Simulation summary

MACE-MPA-0 (machine-learned potential) gives NbTa2C3 (P-3m1) a compression modulus of 367 GPa.

PBEsol gives tetragonal HfTaC₂ (P4/mmm) a compression modulus of 300 GPa.

MACE-MPA-0 (machine-learned potential) gives tetragonal Fe₆Al₂C (P4/mmm) a compression modulus of 200 GPa.

MACE-MPA-0 (machine-learned potential) gives tetragonal TiWRu₂ (P4/mmm) a compression modulus of 279 GPa.

PBE gives cubic ZrO2 (Fm-3m) a compression modulus of 236 GPa. Measurements on ZrO2 (cubic, Fm-3m) find a bulk modulus of 239 GPa (film, nanostructure, nanocrystalline, 5-10 nm grains, stabilizer-free, derived from indentation, nanoindentation).

LDA predicts that cubic PdAu₇ (Fm-3m) has a compression modulus of 194 GPa.

PET-MAD-S 1.6 (machine-learned potential) gives monoclinic BaCaGa₂Bi₂ (P2/m) a compression modulus of 34 GPa.

LDA predicts that romarchite (SnO) (Cmce symmetry prior to optimization) has a compression modulus of 46 GPa. Experimentally, it has a bulk modulus of 35 GPa (powder, energy-dispersive X-ray diffraction under pressure).

MACE-MPA-0 (machine-learned potential) gives B2 MgLa (Pm-3m) a compression modulus of 38 GPa.

PBE predicts that InP has a compression modulus of 59 GPa. As measured, it has a bulk modulus of 71 GPa (from measured elastic constants).

LDA gives trigonal Al₂AsSb (P3m1) a compression modulus of 63 GPa.

PBEsol gives trigonal Mg₂SSe (P3m1) a compression modulus of 53 GPa.

MACE-MPA-0 (machine-learned potential) gives MgZn2Se3 (P3m1) a compression modulus of 53 GPa.

PBE gives trigonal Hf₂P₂S (P-3m1) a compression modulus of 62 GPa.

MACE-MPA-0 (machine-learned potential) gives monoclinic BaAl₂TiO₆ (P2₁/m) a compression modulus of 48 GPa.

LDA predicts that cubic GeS (Fm-3m) has a compression modulus of 76 GPa. Experimentally, GeS (alpha-SnS type, Pnma) has a bulk modulus of 40.7 GPa.